First-principles data

Calculations on the (001) surface of B20 MnSi in P213 (8.9 Å film) with DFT (PBE) yield a magnetic moment per atom of 0.8 μB per atom.

Calculations on GeSiSO₃ in No. 1 with r2SCAN meta-GGA yield an average bond length from S to its 2 closest atoms of 2.150 Å.

With LAK, we obtain for Pd₆GeSi₂ in No. 157 an average DOS within approximately ±0.4 eV of the Fermi level of 0.227 states/eV per atom.

Calculations on Pd₃P₂S₈ in No. 164 with optB86b-vdW yield a calculated VBM–CBM gap of 1.4 eV. When it is measured, the band gap is 2.0 eV (trigonal layered kagome, single crystal, optical transmittance).